GeSi2N4 (space group P21/m), (010) surface, 5.9 Å film by PBE0@PBE → computed smallest direct gap 3.727 eV
monoclinic Bi3SbSe2Te4 (space group Cm), 2D form, number of layers: 2 by PBE+D3(BJ) → computed smallest direct gap 0.515 eV
Ge2N2O (space group Cmc21), (010) surface, 11.7 Å film by PBE+D3(BJ) → electron affinity 5.0 eV
monoclinic Ga4AlAsP2Sb2 (space group Cm) by PET-OMAD-S+D3(BJ) (machine-learned potential) → volume 23 Å³ per atom
rhombohedral chromium silicon tritelluride (CrSiTe3) (space group R-3), 2D form, number of layers: 2 by PBE+D3(BJ) → mean distance to the nearest neighbour 2.520 Å, height between the outermost atoms 10.13 Å, mean spacing of the layers 6.684 Å
orthorhombic RuIrCu6Al8 (space group Cmmm), Ni_{Cu} (next to 8 Al and 6 Cu), doped with 16.7% nickel by PW91 → density of states within about 0.4 eV of the Fermi level 0.225 states/eV per atom
orthorhombic scandium orthoaluminate (ScAlO3) (space group Imma) by DFT (PBEsol) → electron effective mass 1.65 electron masses
SrI2 (space group Pnma), (100) surface, 18.9 Å film by PBE+D3 (remark: doubtful: it includes the strain energy of another functional's geometry) → surface energy 0.2 J/m²
(11-20)-oriented trigonal ordered Ga0.75Al0.25As surface (space group P3m1), 4.0 Å slab by DFT (PBEsol) → ionization energy 5.6 eV
(10-10)-oriented hexagonal ordered Si0.5Sn0.5 surface (space group P6_3mc), d_slab = 7.3 Å, hydrogen termination by r2SCAN meta-GGA → computed band gap 1.2 eV
trigonal Sc2Ge2Te5 (space group P-3m1), I_{Te} (next to 3 Sc), 1 out of 20 by rev-vdW-DF2 → lattice constant a 4.159 Å, lattice constant c 17.14 Å, mean distance from the doped site to its 3 nearest neighbours 2.964 Å, change in volume per atom -0.082 %
ZrTiSi4 (space group Amm2), neutral Zr vacancy, 30-atom cell, from the pure elements by SevenNet-0 (machine-learned potential) → formation energy 3.3 eV
(10-11)-oriented CaAl2Si2-type BaCd2As2 surface, 6.9 Å slab by r2SCAN meta-GGA → computed band gap 0.8 eV; vs experiment: bulk BaCd2As2 (CaAl2Si2-type trigonal, P-3m1): band gap 0.4 eV (ceramic, four-probe electrical resistivity versus temperature)
CuPt-ordered GaP0.5As0.5, neutral Vac_{Ga} (next to 3 As and 1 P), 28 atoms per supercell, pure elements as reference by PW91 (remark: doubtful: it includes the strain energy of another functional's geometry) → formation energy 3.2 eV
orthorhombic ordered Sn0.5Si0.25Ge0.25 (space group Imm2) by HSE06 hybrid DFT (remark: doubtful: it includes the strain energy of another functional's geometry) → energy of mixing from SnGe and SnSi in the Imm2 structure 4.930 meV/atom
monoclinic ZrSn2S6 (space group C2/m) by rev-vdW-DF2 → volume 23 Å³ per atom
GeSi9 (space group Cm), neutral Li interstitial, 30-atom cell, Si-rich by SCAN (remark: doubtful: it includes the strain energy of another functional's geometry) → formation energy 0.4 eV
rhombohedral dibismuth triselenide, 2D form, number of layers: 2 by rSCAN → electron affinity 5.1 eV
InGaAlAs3 (space group Imm2), (100) surface, 6.2 Å film by HSE06@PBE → electron affinity 4.6 eV
CdI2-type titanium(IV) telluride, 2D form, number of layers: 5 by DFT-LDA → work function 5.1 eV; vs experiment: TiTe2 (1T-CdI2 type, P-3m1): work function 5.5 eV ((001) face, very-low-energy electron diffraction)
w-boron nitride (space group P6_3mc), neutral N_{i}, simulation box of 36 atoms by DFT (PBE) → net spin moment of the cell 1 μB, largest spin moment on one atom 0.516 μB
(111)-oriented cubic LuGa3 surface (space group Pm-3m), 7.2 Å slab by DFT-LDA (remark: doubtful) → density of states within about 0.2 eV of the Fermi level 0.519 states/eV per atom
(11-20)-oriented trigonal CdNiO2 surface (space group P3m1), 6.5 Å slab by DFT (PBE) → density of states within about 0.2 eV of the Fermi level 0.354 states/eV per atom, spin polarisation near the Fermi level -78.60 %, largest spin moment on one atom 1.548 μB
Hf2TiVO8 (space group Cm), N substituting for O (next to 1 Hf, 1 Ti and 1 V), 6.25% N by DFT (PBEsol) → net spin moment of the cell 0.998 μB, largest spin moment on one atom 0.762 μB